## CoNiCu₄ (space group P2/m)
r2SCAN results
theoretical density: 9.198 g/cm3
average nearest-neighbor distance ⟨d_NN⟩: 2.487 Å
average nearest-neighbor distance around Ni (CN = 12): 2.506 Å
average nearest-neighbor distance around Co (CN = 12): 2.510 Å

## 1T-PdSe₂, ε_[0001] = +2%, uniaxial
rev-vdW-DF2 results
lowest Γ-point phonon frequency excluding acoustic modes (imaginary reported as negative): 123.2 1/cm

## OsInO₄ (space group P2₁/c)
HSE06 results
remark: doubtful
V/N: 11.7 A^3/atom

## Ba2HfTiRh2Sb4 (space group C222)
r2SCAN results
formation energy per atom: -0.82 eV per atom

## TaNbN2 (space group Fmmm)
HSE06 results
remark: doubtful: the cell and its end members may not have kept one structure
E_mix (ref. NbN and TaN, both Pm3̄m): -14.68 meV per atom

## high-temperature hexagonal BaAl₂O₄, shear strain of +5.4% between the [11̄00] and [0001] directions
HLE17 results
theoretical energy band gap: 5.67 eV
measured: BaAl2O4 (P63): optical gap = 6.5 eV (roughly, at 10 K, by ultraviolet excitation spectroscopy, on a powder)

## Zr4GeSi (space group I422), -1.5% biaxial strain in the (100) plane
MS-B86bl results
V/N: 19.3 A^3/atom

## NaZnTeH (space group R3̄m)
HSE06 results
theoretical energy band gap: 3.02 eV

## LaRu₂P₂ (space group I4/mmm)
PBEsol results
lowest Γ-point phonon frequency excluding acoustic modes (imaginary reported as negative): 99.69 1/cm

## Ba₂Ca₄P₂SbAs (space group I4mm)
PBEsol results
theoretical energy band gap: 1.62 eV

## KLiTe (space group P6̄m2)
BLYP results
formation energy per atom: -1.16 eV per atom

## NiPt₂Au₉ (space group C2/m), +3% (001) biaxial strain
EAM (force field) results
strain-induced change in total energy: 16.20 meV per atom
average in-plane stress (σ_xx + σ_yy)/2 (tensile > 0): 4.873 GPa

## Mn₃Ni (space group Pm3̄m)
LAK results
remark: doubtful: a missing or small moment may come from starting with too little spin, or none
V/N: 10.8 A^3/atom

## cubic SrSi₂
PBEsol results
remark: without LO-TO splitting
top zone-centre optical mode: 420 1/cm

## CuPN₂ (space group I4̄2d), ε_[001] = -2.4%, uniaxial
r2SCAN+D4 results
direction-averaged optical dielectric constant: 6.031
mean long-wavelength refractive index: 2.456
n_e − n_o: -0.047

## CaMg₃H₄P₄ (space group P2)
MACE-MPA-0 (machine-learned potential) results
remark: doubtful: it relaxed to a cell whose proportions differ from the given one's by over 8%
V/N: 18.3 A^3/atom